Simulation summary

With HSE, we obtain for B4N2PAs in P3m1 an elastic tensor component C44 of 159.6 GPa, a Poisson's ratio from the Hill-averaged bulk and shear moduli of 0.184, an empirical Vickers hardness estimate of 26.36 GPa, a longitudinal sound velocity vl (polycrystalline) of 10.59 km/s, a polycrystalline shear wave velocity of 6.589 km/s and a ΘD (elastic) of 1034 K. With PET-OMat-S (machine-learned potential), we obtain for tetragonal SrLaCo2N2 (strontium lanthanum cobalt nitride) in P-4m2 an elastic tensor component C44 of 32.88 GPa, a Poisson's ratio from the Hill-averaged bulk and shear moduli of 0.317, a longitudinal sound velocity vl (polycrystalline) of 5.395 km/s, a polycrystalline shear wave velocity of 2.793 km/s and a ΘD (elastic) of 365.9 K. With LDA, we obtain for CaInAlCl6 in P312 an elastic tensor component C44 of 11.29 GPa, a highest zone-center phonon frequency of the computed cell of 350.6 cm^-1, a Poisson's ratio from the Hill-averaged bulk and shear moduli of 0.363, a longitudinal sound velocity vl (polycrystalline) of 3.446 km/s, a polycrystalline shear wave velocity of 1.597 km/s and a ΘD (elastic) of 179.4 K. Calculations on YNi2Zn3 in P6/mmm with SevenNet-l3i5 (machine-learned potential) yield an elastic tensor component C44 of 53.11 GPa, a Poisson's ratio from the Hill-averaged bulk and shear moduli of 0.339, a longitudinal sound velocity vl (polycrystalline) of 5.087 km/s, a polycrystalline shear wave velocity of 2.513 km/s and a ΘD (elastic) of 335.2 K. With PET-OMat-S (machine-learned potential), we obtain for tetragonal AgCuCdSiSe4 in I-4 an elastic tensor component C44 of 26.16 GPa, a Poisson's ratio from the Hill-averaged bulk and shear moduli of 0.337, a longitudinal sound velocity vl (polycrystalline) of 3.907 km/s, a polycrystalline shear wave velocity of 1.938 km/s and a ΘD (elastic) of 222.5 K. Calculations on rhombohedral GaAl5N5Sb in R3 with PET-OMAD-S (machine-learned potential) yield an elastic tensor component C44 of 59.51 GPa, a Poisson's ratio from the Hill-averaged bulk and shear moduli of 0.277, a longitudinal sound velocity vl (polycrystalline) of 7.453 km/s, a polycrystalline shear wave velocity of 4.140 km/s and a ΘD (elastic) of 585.7 K. Calculations on rhombohedral CaLa2ZrO6 (calcium lanthanum zirconium oxide) in R-3 with MACE-MPA-0 (machine-learned potential) yield an elastic tensor component C44 of 44.26 GPa, a Poisson's ratio from the Hill-averaged bulk and shear moduli of 0.246, a longitudinal sound velocity vl (polycrystalline) of 5.346 km/s, a polycrystalline shear wave velocity of 3.103 km/s and a ΘD (elastic) of 411.6 K. Calculations on tetragonal intermetallic MoCuFeAl in P4mm with SevenNet-0 (machine-learned potential) (remark: doubtful: it relaxed to a cell whose proportions differ from the given one's by over 8%) yield an elastic tensor component C44 of 78.90 GPa, a Poisson's ratio from the Hill-averaged bulk and shear moduli of 0.375, a longitudinal sound velocity vl (polycrystalline) of 5.694 km/s, a polycrystalline shear wave velocity of 2.546 km/s and a ΘD (elastic) of 367.1 K. Measurements on ZrPd2In (Heusler, Fm-3m) find a Debye temperature of 236 K (ceramic, calorimetric, specific heat). With PET-OMAD-S (machine-learned potential), we obtain for hexagonal intermetallic ZrPd2In in P6_3/mmc an elastic tensor component C44 of 29.82 GPa, a Poisson's ratio from the Hill-averaged bulk and shear moduli of 0.366, a longitudinal sound velocity vl (polycrystalline) of 4.524 km/s, a polycrystalline shear wave velocity of 2.080 km/s and a ΘD (elastic) of 265.4 K. Calculations on tetragonal intermetallic TiAg2 in P4/nmm with PET-MAD-S 1.6 (machine-learned potential) yield an elastic tensor component C44 of 63.09 GPa, a Poisson's ratio from the Hill-averaged bulk and shear moduli of 0.315, a longitudinal sound velocity vl (polycrystalline) of 4.386 km/s, a polycrystalline shear wave velocity of 2.280 km/s and a ΘD (elastic) of 294.2 K. Calculations on tetragonal intermetallic LaY2In in P4/mmm with PET-MAD-S 1.6 (machine-learned potential) yield an elastic tensor component C44 of 33.83 GPa, a Poisson's ratio from the Hill-averaged bulk and shear moduli of 0.312, a longitudinal sound velocity vl (polycrystalline) of 3.358 km/s, a polycrystalline shear wave velocity of 1.755 km/s and a ΘD (elastic) of 185.5 K. Calculations on BiInSe2 in R-3m with r²SCAN yield an elastic tensor component C44 of 32.02 GPa, a Poisson's ratio from the Hill-averaged bulk and shear moduli of 0.253, a longitudinal sound velocity vl (polycrystalline) of 3.096 km/s, a polycrystalline shear wave velocity of 1.780 km/s and a ΘD (elastic) of 192.2 K.